* tetragonal Sn16VCa47O16 (I4/mmm, tetragonal): DFT (r2SCAN) (remark: the magnetic order is undecided) maximum on-site magnetic moment 2.36 μ_B, spontaneous magnetization 0.00 T, E(lowest non-FM order) − E(FM) -1 meV per magnetic atom
* SrSn3Se4 (Pm): DFT (r2SCAN) density 5.49 g/cc, decomposition energy ΔEd (compound minus competing phases) 32 meV atom⁻¹, cohesion energy 3.61 eV per atom
* orthorhombic Zn3NiLa3 (Cmcm, orthorhombic): DFT (r2SCAN) modulus of rigidity 15 GPa, elastic modulus 42 GPa
* (110)-oriented maricite sodium iron phosphate surface: HSE06, as a correction to r²SCAN+rVV10 ionisation potential at the HSE06 level 6.17 eV, electron affinity (EA) from the HSE06 hybrid functional 2.09 eV
* monoclinic NiV23Sc4Ge24 (C2, monoclinic): DFT (r2SCAN) compression modulus 139 GPa
* triclinic silver(I) molybdate (Ag2MoO4) (P-1, triclinic): hybrid DFT (HSE06) theoretical lowest direct bandgap 2.73 eV, theoretical band-gap energy (incl. SOC) 2.66 eV; vs expt.: Ag2MoO4 (Fd-3m): optical gap = 3.38 eV (the highest of five samples, the lowest being 3.30 eV, at an unstated temperature, by diffuse reflectance, on a powder)
* pyrochlore lanthanum hafnium oxide (Fd-3m, cubic): QSGW with the vertex vertex-corrected QSGW band gap 7.44 eV, minimum direct band gap from QSGW with vertex corrections 7.44 eV; vs expt.: La2Hf2O7 (Fd-3m): band gap = 5.6 eV (film, photoconductivity)
* cubic Ga16Rh7Ti6 (Fm-3m, cubic): DFT (r2SCAN) theoretical bandgap energy 0.00 eV
* orthorhombic MoVKO6 (Pnma, orthorhombic): hybrid DFT (HSE06) formation energy per atom -2.17 eV per atom
* (111)-oriented tetragonal IrTaTi4 surface (P4/mmm, tetragonal): DFT (r2SCAN) surface energy per unit area 2.21 J m⁻²
* orthorhombic AuLa3O (Pnma, orthorhombic): TASK theoretical bandgap energy 0.00 eV
* HfNbC2 (R-3m): DFT (PBEsol) theoretical bandgap energy 0.00 eV
* tetragonal ordered Mg0.2Hg0.8Te (I-4, tetragonal): the study of doping limits (r²SCAN+rVV10, against HSE06's band edges) p-type doping limit above the VBM -0.08 eV, upper limit of the Fermi level under n-type doping, measured down from the CBM -0.28 eV, larger of the n-type and p-type doping limits -0.08 eV
* trigonal InGe2SbTe5 (P3m1, trigonal): r²SCAN+rVV10 formation energy per atom -0.15 eV per atom
* monoclinic cadmium thiogermanate (Cd4GeS6) (Cc, monoclinic): hybrid DFT (HSE06) theoretical bandgap energy 2.44 eV; vs expt.: band gap = 2.52 eV
* L12 Ga3Sc (Pm-3m, cubic): DFT (r2SCAN) atomic volume 16.9 A^3/atom; vs expt.: volume = 17.17 Å³/atom (diffraction)
* N-niobium(V) oxide: DFT (r2SCAN) atomic volume 14.1 A^3/atom; vs expt.: Nb2O5 (C2/c): volume = 11.91 Å³/atom (diffraction)
* monoclinic Bi4CsSe7 (C2/m, monoclinic): hybrid DFT (HSE06) theoretical lowest direct bandgap 1.46 eV, theoretical band-gap energy (incl. SOC) 0.90 eV
* orthorhombic GaY2Se (Cmcm, orthorhombic): DFT (r2SCAN) theoretical bandgap energy 0.00 eV
* GdPt3 (Pm-3m): DFT (r2SCAN) total magnetic moment per atom 0.00 μB/atom
* tetragonal NaTaO3 (P4/mbm): hybrid DFT (HSE06) theoretical lowest direct bandgap 4.20 eV; vs expt.: NaTaO3 (perovskite, Pnma): band gap = 4.0 eV (approximate)
* triclinic In2O5P (P-1, triclinic): HSEsol total magnetic moment per atom 0.00 μB/atom
* orthorhombic MoWB (Fmmm, orthorhombic), temperature: 300: PET-OMAD, anharmonic (SCPH), static frequency at 300 K, on a structure that the potential relaxed and DFT didn't static frequency of the lowest-lying zone-centre optic mode at 300 K by SCPH with a machine-learning interatomic potential 20 cm-1
* tetragonal ordered Cd0.5Zn0.5Se (P-4m2, tetragonal): the study of doping limits (r²SCAN+rVV10, against HSE06's band edges) upper limit of the Fermi level under n-type doping, measured down from the CBM -0.47 eV, p-type doping limit above the VBM -0.30 eV